Calculated properties

Formula  Symmetry  System  experiment  Method  Remark  Mean atomic volume [Å³ per atom]
RuPdSi2  Pmn21  -  -  PBE  -  14.2
trigonal ScAl$_{2}$BN$_{4}$  P3m1  -  -  r²SCAN  -  10.3
monoclinic TaSiC$_{2}$  Pm  -  -  PBE  -  12.4
monoclinic FeCr$_{2}$S$_{2}$Se$_{2}$  C2/m  -  -  PBE  -  17.4
Mo  Im-3m  -  volume = 15.57 Å³/atom (diffraction)  PBE  -  15.8
NaScTi2O6  I-42m  -  -  SevenNet-l3i5 (machine-learned potential)  -  10.9
tetragonal Sn$_{2}$GeSiO$_{8}$  I$\bar{4}$  -  -  SevenNet-l3i5+D3(BJ) (machine-learned potential)  -  10.3
Te-I  -  +3% (0001) biaxial strain  unstrained Te (P3221): volume = 33.77 Å³/atom (diffraction)  PET-OMat-S+D3(BJ) (machine-learned potential)  -  33.3
wurtzite ZnS  -  -  volume = 19.81 Å³/atom (diffraction)  r²SCAN  -  19.6
CsCl-type CdAu  -  -  volume = 18.30 Å³/atom (diffraction)  RPBE  -  20.1
hexagonal LiNbNCl  P$\bar{6}$m2  +0.8% (0001) biaxial strain  -  PBE+D3(BJ)  -  12.9
tetragonal LaTi$_{2}$S$_{4}$I  P4/mmm  -  -  PBEsol  -  25.6
MnFePdNi  Cmmm  at 1.5 GPa  -  MACE-MPA-0 (machine-learned potential)  doubtful: it relaxed to a cell whose proportions differ from the given one's by over 8%  13.2
zincblende CdS  F$\bar{4}$3m  +1.5% [001] uniaxial strain  unstrained CdS (F-43m): volume = 24.81 Å³/atom (diffraction)  PET-OMAD-S (machine-learned potential)  -  24.8
trigonal Sn$_{2}$Ge$_{3}$C$_{7}$  P3m1  -  -  SevenNet-0 (machine-learned potential)  doubtful: it relaxed to a cell whose proportions differ from the given one's by over 8%  12.5
Ag  Fm-3m  -  volume = 16.87 Å³/atom (diffraction)  PBEsol  -  16.6
orthorhombic NbWMoSi$_{6}$  Imm2  -  -  MACE-MPA-0 (machine-learned potential)  -  13.9
Mn2CoMoO6  R3, no. 146  -  -  PBE+U  -  11.5
W2MoO9  Cmmm  +1.6% uniaxial strain along [001]  -  PBE  -  15.6
KTaO3  Pm-3m  started as R3c  volume = 12.69 Å³/atom (298 K, diffraction)  r²SCAN  -  12.8
monoclinic In$_{5}$AlP$_{4}$As$_{2}$  Cm  +2% (001) biaxial strain  -  PBEsol  -  26.1
rhombohedral Co$_{3}$NiSi$_{8}$  R$\bar{3}$m  +1% (10$\bar{1}$0) biaxial strain  -  PBE  -  13.0
cubic perovskite BaGeO$_{3}$  -  pressure: 4 GPa  -  PBEsol  -  11.7
orthorhombic ScPb$_{2}$TaO$_{6}$  Pmm2  -  -  PBE  -  14.2
tetragonal Na$_{3}$NbO$_{8}$  I$\bar{4}$2m  +2% (001) biaxial strain  -  PBE  -  13.3
monoclinic GeHf$_{2}$N$_{4}$  Pm  -  -  PET-OMat-S (machine-learned potential)  -  15.4
tetragonal Zr$_{2}$CN  P4/mmm  +0.75% [100] uniaxial strain  -  PET-MAD-S 1.6 (machine-learned potential)  -  12.7
trigonal ScInGa$_{2}$O$_{6}$  P$\bar{3}$m1  -  -  PBEsol  -  11.3
SrMnO3  Pm-3m  -  SrMnO3 (P63/mmc): volume = 11.64 Å³/atom (diffraction)  RPBE  not the ground state  11.8
tetragonal WMoO$_{6}$  P4mm  -  -  PW91  -  14.4
orthorhombic As$_{4}$S$_{4}$TeSe  Imm2  +3% [100] uniaxial strain  -  PET-MAD-S 1.6+D3(BJ) (machine-learned potential)  -  28.9
hexagonal HfWN$_{2}$  P$\bar{6}$  +2.25% (0001) biaxial strain  -  PBE  -  12.1